## CsBa11Th4Au24Zn8 (space group P6/mmm, #191)
r²SCAN results
ΔEf: -0.7 eV per atom

## TaIr7 (space group P4/mmm, #123), non-spin-polarized
r²SCAN results
ΔEf: -0.3 eV per atom

## Li2SiTeS2 (space group Cmc21, #36)
r²SCAN results
ΔEf: -1.0 eV per atom

## Ca11Sb12O41 (space group P3m1, #156)
HSE06 results
ΔEf: -2.1 eV per atom

## Sr5Ti4NbN10 (space group P4/n, #85)
r2SCAN+rVV10 results
ΔEf: -1.6 eV per atom

## PrSi (praseodymium monosilicide) (space group I41/amd, #141)
revTPSS results
ΔEf: -0.8 eV per atom

## TbP (space group Fm-3m)
r²SCAN results
ΔEf: -1.9 eV per atom

## Ti4Ge3N8 (space group R-3m)
r²SCAN results
ΔEf: -0.9 eV per atom

## Hf8B16H (space group P3m1, #156)
r²SCAN results
ΔEf: -1.0 eV per atom

## V2O5 (vanadium pentoxide) (space group P21/m, #11)
r2SCAN+rVV10 results
ΔEf: -2.5 eV per atom
experimental value: V2O5 (Pmmn): formation enthalpy -1551 kJ/mol (powder, 298 K, standard enthalpy quoted from the CRC Handbook)

## Ta2WRe4Al (space group I4/mmm, #139)
r²SCAN results
ΔEf: -0.3 eV per atom

## TeSe3 (space group P3121)
r2SCAN+rVV10 results
ΔEf: 0.0 eV per atom

## In3Bi (space group I-42d, #122)
r2SCAN+rVV10 results
ΔEf: 0.0 eV per atom

## Rh5AsP2 (space group I4/mmm, #139)
r²SCAN results
ΔEf: -0.7 eV per atom

## UO2Cl2·H2O (space group P21/m, #11)
r2SCAN+rVV10 results
ΔEf: -2.0 eV per atom
experimental value: formation enthalpy -381.8 kcal/mol for UO2Cl2(H2O) (298 K)

## Co2Cr3O12 (space group P213, #198)
r²SCAN results
ΔEf: -1.6 eV per atom

## AgMg2AlSe4 (space group I-42m)
r2SCAN+rVV10 results
ΔEf: -1.1 eV per atom

## Pt3Hg2Ga (space group P6/mmm)
r²SCAN results
ΔEf: -0.4 eV per atom

## Cs2AgAsTe4 (space group Fddd, #70)
r2SCAN+rVV10 results
ΔEf: -0.5 eV per atom

## ZrNiIr (space group P63/mmc, #194)
r²SCAN results
ΔEf: -0.7 eV per atom

## Y5MnSi3 (space group Pbcm, #57)
r²SCAN results
ΔEf: -0.5 eV per atom

## Bi2S (space group P-3m1)
r²SCAN results
ΔEf: -0.2 eV per atom

## In15IrO24 (space group C2, #5)
HSE06 results
ΔEf: -1.5 eV per atom

## CeV2O7 (space group Pa-3, #205)
r2SCAN+U results
ΔEf: -2.8 eV per atom

## NaLa3Ga4 (space group Pmmn)
r2SCAN+rVV10 results
ΔEf: -0.6 eV per atom

## CsY2Te3 (space group P-3m1, #164)
r2SCAN+rVV10 results
ΔEf: -1.6 eV per atom

## Cu11MnAs4S13 (space group I-4)
r²SCAN results
ΔEf: -0.3 eV per atom

## CsSc3In2Se6 (space group P-1, #2)
r²SCAN results
ΔEf: -1.6 eV per atom

## K3AgTe (space group R3c, #161)
r2SCAN+rVV10 results
ΔEf: -0.5 eV per atom

## Li7Ta11N16 (space group P2/c)
r²SCAN results
ΔEf: -1.3 eV per atom

## MnIn4ON4 (space group Cmc21)
r2SCAN+rVV10 results
ΔEf: -0.5 eV per atom

## Y5TaN6 (space group C2/c, #15)
r²SCAN results
ΔEf: -1.8 eV per atom